Calculated properties

Task: estimate the AM05 result for In₄AlP₃Bi₂ (I4̄m2).
Answer: volume 30 Å³/atom

Q: What does DFT (r2SCAN) give for VMo₃Au₂ (P1) (in the Nb₃VAu₂ lattice)?
A: The density of states within about 0.2 eV of the Fermi level is 0.700 states/eV per atom.

Q: What does DFT (PBEsol) give for AmOCl (P4/nmm) (+2.25% uniaxial deformation along [110], cell otherwise fixed)?
A: The net magnetic moment is 2.0 μB/atom.

Task: estimate the DFT (PBEsol) result for DyPdCu3Au (R3m).
Answer: formation energy -0.4 eV/atom

Q: What does HSE06+BSE give for CuC₂N₃ (Cmcm) (under +2.4% shear between [001] and [100])?
A: The binding energy of the lowest direct exciton is 0.500 eV, the reflectance at 589 nm is 17.36 % and the refractive index at 589 nm is 2.429.

Q: What does DFT (PBEsol) give for BaSrCuO2F2 (Cmcm)?
A: The formation energy is -2.6 eV/atom.

Task: estimate the hybrid DFT (HSE06) result for Ru2PtAl3 (P4/mmm) (at 10 GPa).
Answer: calculated band gap 0.0 eV

Q: What does hybrid DFT (HSE06) give for Sc2AsSb (R-3m) (+1.5% biaxial strain in the (10-10) plane, other dimensions held)?
A: The calculated band gap is 0.0 eV.

Q: What does PBEsol+DMFT give for Ti₂ZnN MAX phase (+2% (0001) biaxial strain)?
A: The largest lasting moment of a d shell in the paramagnet is 0.094 μB, the largest instantaneous moment of a d shell is 1.577 μB and the mass enhancement of the quasiparticles is 1.177.

Q: What does r2SCAN+D3(BJ) give for Hf₂Se₅S (Pm)?
A: The volume is 23 Å³/atom.

Q: What does DFT (r2SCAN) give for As₃N₅ (C2/c) (P = 15 GPa)?
A: The longest distance from As to its first shell of neighbours is 1.909 Å and the change in volume is -22.85 %.

Task: estimate the vdW-DF3-opt2 result for Sn₆GeSi₅ (P3m1).
Answer: volume 27 Å³/atom

Q: What does SevenNet-l3i5 (machine-learned potential) give for HfNi6Zn (P-6m2)?
A: The formation energy is -0.3 eV/atom.

Q: What does MACE-MPA-0 (machine-learned potential) give for Ta₆HfRu (Pmmm)?
A: The energy relative to the I4/mmm order is -26.54 meV/atom.

Task: estimate the DFT (r2SCAN) result for LaNa₃S₃ (R3̄) (remark: doubtful).
Answer: mean electron effective mass 1.41 m_e

Task: estimate the GFN1-xTB (tight binding) result for NbSi₅C₆ (P4̄m2).
Answer: bulk modulus 180 GPa

Task: estimate the optB86b-vdW result for TiZnGa₂ (P4/mmm).
Answer: volume 15 Å³/atom

Task: estimate the AM05 result for InAl₅As₅Sb (Cm) (in the InAl₅P₅Sb lattice).
Answer: hole mass (harmonic mean over directions) 0.243 m_e

Q: What does r2SCAN+D3(BJ) give for NbS₂ (P6̄m2)?
A: The calculated band gap is 0.0 eV.
Measurements on NbS2 (phase not stated) find a band gap of 0 eV (a metal, no gap).

Task: estimate the DFT (r2SCAN) result for Ba₂SrIn₃Ge₃H₃ (R3) (in the Ba₂SrIn₃Sn₃H₃ lattice).
Answer: onset of strong absorption (10 per μm) 1.046 eV, reflectance at 589 nm 47.88 %, refractive index at 589 nm 4.435, extinction coefficient at 589 nm 2.120, refractive index at 193 nm 0.752 and extinction coefficient at 193 nm 1.590

Q: What does MACE-MPA-0 (machine-learned potential) give for GdSn3 (Pm-3m) (remark: not the ground state)?
A: The volume is 26 Å³/atom.
When GdSn3 (Pm-3m) is measured, the volume is 25.46 Å³/atom (diffraction).

Task: estimate the DFT (r2SCAN) result for CoMgGe (P4/nmm).
Answer: formation energy -0.2 eV/atom

Task: estimate the DFT (r2SCAN) result for Na₄K₂I₅Cl (C2/m) (under +2.4% shear between [010] and [001]).
Answer: hole mass (harmonic mean over directions) 0.996 m_e and shear stress 0.187 GPa

Task: estimate the PET-OMat-S (machine-learned potential) result for K₄Te₃Se (Pm) (remark: without LO-TO splitting).
Answer: highest zone-center phonon frequency 178 cm-1

Q: What does DFT (r2SCAN) give for NaO₂I (C2/c)?
A: The hole mass (harmonic mean over directions) is 3.511 m_e and the median energy of the optical transitions is 5.869 eV.

Q: What does hybrid DFT (HSE06) give for FeCo3Si2 (C2/m) (at 10 GPa)?
A: The density of states within about 0.2 eV of the Fermi level is 0.092 states/eV per atom, the spin polarisation near the Fermi level is 100 % and the largest spin moment on one atom is 3.303 μB.

Q: What does r2SCAN+rVV10 give for Ti₅Ru₆Al (Immm)?
A: The formation energy is -0.9 eV/atom.

Task: estimate the WC result for CaZrO₃ (Amm2).
Answer: hole mass (harmonic mean over directions) 1.516 m_e

Q: What does MS0 give for Au₆InSb (Pmm2)?
A: The calculated band gap is 0.0 eV.

Q: What does DFT (r2SCAN) give for Mg₂Cd₈S₆TeSe₃ (Pm) (P = 2 GPa)?
A: The lattice constant a is 7.252 Å, the lattice constant b is 4.195 Å, the lattice constant c is 17.25 Å, the density is 4.808 g/cm³, the mean distance to the nearest neighbour is 2.532 Å and the shortest distance from Se to its first shell of neighbours is 2.508 Å.

Task: estimate the DFT (PBEsol) result for Cs2AuAs (Cmcm).
Answer: formation energy -0.5 eV/atom

Task: estimate the DFT (PBEsol) result for PbSnMgTe₃ (Imm2) (+1% (100) biaxial strain).
Answer: calculated band gap 0.0 eV